Computed values

DFT-LDA run on NiCu2Al2, (010) film, about 7 Å thick ({001} on the underlying tetragonal axes) finished: vacuum work function = 4.67 eV
r2SCAN meta-GGA run on RuNi3Al4 (Cmmm), substitutional Pt impurity at the Ru site (Pt(Ru)), 1 in 4 finished: unit-cell parameter a = 5.706 angstrom, b-axis length = 8.309 angstrom, unit-cell edge length c = 4.135 angstrom, average nearest-neighbor distance at the 14-coordinate dopant site = 2.698 angstrom, relative change in volume per atom = 0.607 %
r2SCAN meta-GGA run on TiCo2Pt (P4/mmm), substitutional Au impurity at the Pt site (Au(Pt)), 25% Au finished: unit-cell parameter a = 3.725 angstrom, unit-cell edge length c = 3.737 angstrom, average nearest-neighbor distance at the 12-coordinate dopant site = 2.655 angstrom
r2SCAN meta-GGA run on Pb4Sn4Se2TeS5 (Immm) (remark: doubtful: the cell and its end members may not have kept one structure) finished: mixing enthalpy with respect to Cmmm Pb2Sn2SeTe3 and Cmmm Pb2Sn2SeS3 = 21.21 meV/atom
r2SCAN meta-GGA run on Sc5IrIn4 (P4/mmm), (110)-oriented surface, 6.7 Å film (remark: doubtful) finished: vacuum work function = 3.87 eV
r2SCAN meta-GGA run on λ-manganese dioxide, (001)-oriented surface, 4.0 Å film (remark: not the ground state) finished: maximum site-projected spin moment = 2.567 μ_B
Hartree-Fock run on monoclinic aluminum niobate, substitutional Ta impurity at the Al site (Ta(Al)), 1 in 6 finished: total spin magnetic moment of the cell = 2 μ_B, maximum site-projected spin moment = 0.557 μ_B
MACE-MPA-0 (machine-learned potential) run on scheelite zirconium germanate finished: E_form = -2.69 eV per atom
WC run on Si7CGe6 (R3), neutral F in an interstitial position (F(i)), 28-atom cell (remark: doubtful) finished: calculated largest energy gap near the Fermi level = 0.452 eV
DFT (PBEsol) run on Pt2AgCu4 (R3m), (11-20)-oriented surface, 4.0 Å film finished: vacuum work function = 4.83 eV
r2SCAN+rVV10 run on TiRh3 (P6_3/mmc), substitutional Au impurity at the Rh site (Au(Rh)), 1 in 18 finished: substitution energy E_sub = 0.43 eV
HSE06 hybrid DFT run on Y2Pd6B (R-3m), (0001)-oriented surface, 4.6 Å film finished: calculated band-gap energy = 0.00 eV
r2SCAN+SOC run on M-type GdTaO4 (C2/c) finished: maximum site-projected spin moment = 6.699 μ_B, magnitude of the largest atomic orbital magnetic moment = 0.007 μ_B
HSE12 run on HfS2 (R-3m), sheet, 4 layers finished: valence band maximum below the vacuum level = 7.19 eV
MVS run on MgAgBi (F-43m), (110) surface, 7.0 Å film (remark: doubtful) finished: DOS near E_F (about ±0.2 eV) = 0.118 states/eV per atom
DFT-LDA run on indium phosphate (I-4) (remark: doubtful: it includes the strain energy of another functional's geometry) finished: E_form = -2.17 eV per atom
r2SCAN meta-GGA run on Ru2Rh3CoAl6 (I4/mmm), neutral Co on the Rh site (Co(Rh)) (site 1 of 2), 24-atom cell, from the pure elements finished: formation enthalpy = 1.41 eV
DFT (PBEsol) run on U2IrC2 (I4/mmm) finished: unit-cell parameter a = 3.438 angstrom, unit-cell edge length c = 12.29 angstrom; vs experiment: a = 3.48, c = 12.482 Å (diffraction)
HSE06 hybrid DFT run on ScRhCoIn (F-43m) finished: DOS near E_F (about ±0.4 eV) = 0.208 states/eV per atom
r2SCAN meta-GGA run on Mg2AgInSe4 (Cm), (010) surface, 10.6 Å film finished: specific surface energy = 0.41 J/m2
r2SCAN+rVV10 run on TaNbRu4Co2 (P4/mmm), neutral Co-on-Ru antisite, 32-atom cell finished: DOS near E_F (about ±0.4 eV) = 1.013 states/eV per atom
PET-OMAD-S (machine-learned potential) run on GeSiC3 (Cm), neutral Ge monovacancy (V(Ge)) (site 1 of 2), 50-atom cell, from the pure elements finished: formation enthalpy = -0.79 eV
DFT-LDA run on YVGe (P4/nmm) finished: magnetization M = 0.00 μB/atom
DFT (PBEsol) run on Ni2GaS3 (Cc), (010)-oriented surface, 10.8 Å film finished: specific surface energy = 0.59 J/m2